Computed values

Task: estimate the r2SCAN meta-GGA result for monoclinic Hf5 N10 Sc2 Ti2 in C2/m.
Answer: volumetric mass density 9.20 g cm⁻³, energy relative to competing phases 51 meV/atom, crystal binding energy relative to isolated atoms 7.08 eV atom⁻¹ and D(EF) 0.22 per eV per atom

Q: What does HSE06 hybrid DFT give for Zn3Ga4Ge3N10 in P1?
A: The computed band gap Eg is 3.16 eV.

Q: What does r2SCAN meta-GGA give for tetragonal Cu2 Na1 Si2 (102) in I4/mmm?
A: The surface formation energy is 0.82 J/m².

Task: estimate the r2SCAN meta-GGA result for triclinic Bi11 Mo1 O28 Pt1 Ta3 (110) in P1.
Answer: surface formation energy 0.56 J/m²

Q: What does r2SCAN+rVV10 give for tetragonal Mo7 S1 Ta8 in P4mm?
A: The computed band gap Eg is 0.00 eV.

Task: estimate the r2SCAN meta-GGA result for H at an interstitial site in monoclinic Si4 Tc1 V1 in P2_1/m.
Answer: Eb of one added H atom -0.74 eV, volume occupied by a single inserted H atom 2.3 Å^3 and M_tot(host cell + one H atom) − M_tot(host cell) 0.00 Bohr magnetons

Q: What does r2SCAN meta-GGA give for monoclinic B1 N3 Ti6 (20-1) in P2_1/m?
A: The surface formation energy is 2.00 J/m².

Q: What does HSE06 hybrid DFT give for triclinic Cd1 In10 Se6 Sn1 Te12 in P1?
A: The computed band gap Eg is 0.09 eV.

Q: What does r2SCAN meta-GGA give for monoclinic Cl7 Cu2 H4 Mg2 P1 in Pc?
A: The formation energy from the elements is -1.04 eV atom⁻¹.

Task: estimate the r2SCAN+U+rVV10 result for monoclinic F4 V1 in P2_1/c.
Answer: atomic volume 12.1 Å^3/atom
In the lab, F4 V1 (P21/c) shows a volume of 12.83 Å³/atom (diffraction).

Q: What does r2SCAN meta-GGA give for rhombohedral H2 O3 Sr4 in R-3m?
A: The volumetric mass density is 4.49 g cm⁻³, the energy relative to competing phases is 112 meV/atom and the crystal binding energy relative to isolated atoms is 4.36 eV atom⁻¹.

Q: What does r2SCAN meta-GGA give for monoclinic P1 Ru1 Se1 in P2_1/c?
A: The atomic volume is 16.6 Å^3/atom.

Q: What does r2SCAN+rVV10 give for cubic Ba4 Bi4 Hf1 in P-43n?
A: The formation energy from the elements is -1.00 eV atom⁻¹.

Task: estimate the r2SCAN+rVV10 result for a neutral missing Nb atom in orthorhombic Nb1 Pd1 Te5 in Cmcm.
Answer: change in net spin moment caused by a single vacancy 0.00 Bohr magnetons

Q: What does r2SCAN+rVV10 give for BaSi(BO3)2 in R-3?
A: The atomic volume is 10.9 Å^3/atom.

Q: What does r2SCAN+rVV10 give for trigonal Bi1 Pd3 Sb1 Te2 in P3m1?
A: The energy relative to competing phases is 25 meV/atom and the D(EF) is 0.42 per eV per atom.

Q: What does DD-RSH-CAM with spin-orbit coupling give for monoclinic As1 Ga2 Hg1 P3 Sn1 in Cm?
A: The computed DD-RSH-CAM direct–fundamental gap difference Eg,dir − Eg is 0.00 eV.

Q: What does HSE06+D3 give for orthorhombic H1 In1 O1 S1 in Cmc2_1?
A: The computed smallest direct gap is 1.90 eV, the computed fundamental gap including spin–orbit effects is 1.87 eV, the volumetric mass density is 4.88 g cm⁻³ and the energy relative to competing phases is 58 meV/atom.

Task: estimate the r2SCAN meta-GGA result for tetragonal K1 Li1 O5 Si1 Ti1 in P4/nmm.
Answer: net magnetization 0.00 μB/atom

Task: estimate the r2SCAN+U result for La2NiIrO6 in P21/c.
Answer: ΔE for O2 release 3.54 eV per molecule and mass loss as O2 in the first decomposition step 1.3 %

Q: What does r2SCAN meta-GGA give for Zr5As3O in P63/mcm?
A: The shear modulus is 70 GPa and the Young's modulus (Y) is 183 GPa.

Task: estimate the r2SCAN+U result for triclinic Cu2 Mo2 O7 in P-1.
Answer: shear modulus 29 GPa and Young's modulus (Y) 75 GPa

Task: estimate the a search for surface states (r2SCAN) result for tetragonal Be2 Ga1 N4 P1 in I-42m.
Answer: computed total extent of surface states into the band gap 1.80 eV, computed extent of occupied surface states into the band gap 1.29 eV and computed in-gap extent of unoccupied surface states below the bulk CBM 0.51 eV

Task: estimate the HSE06 hybrid DFT result for ZnSnN2 in Pmc21.
Answer: computed smallest direct gap 1.30 eV and computed fundamental gap including spin–orbit effects 1.30 eV

Task: estimate the r2SCAN+rVV10 result for trigonal Ba1 Mg2 N2 in P-3m1.
Answer: net magnetization 0.00 μB/atom

Task: estimate the r2SCAN meta-GGA result for triclinic C5 Hf3 Nb4 in P-1.
Answer: shear modulus 128 GPa and Young's modulus (Y) 319 GPa

Task: estimate the r2SCAN+U result for monoclinic Ca2 O13 Sr3 V3 (010) in P2_1/m (on: anion).
Answer: adsorption energy of atomic hydrogen on a surface anion -2.82 eV

Task: estimate the r2SCAN meta-GGA result for orthorhombic Pd2 Ta1 (013) in Immm.
Answer: work function Φ 4.69 eV

Q: What does r2SCAN meta-GGA give for tetragonal Cr2 F12 K1 Tl3 V2 in P-4m2?
A: The atomic volume is 14.8 Å^3/atom.

Task: estimate the r2SCAN+U result for triclinic As1 Cu1 Ni1 O4 in P-1.
Answer: formation energy from the elements -1.19 eV atom⁻¹

Q: What does r2SCAN meta-GGA give for tetragonal Hf1 O6 Ti2 in I4_1/amd?
A: The formation energy from the elements is -3.45 eV atom⁻¹.

Task: estimate the r2SCAN meta-GGA result for trigonal Ag1 I1 O6 Ti1 in P312.
Answer: computed band gap Eg 0.50 eV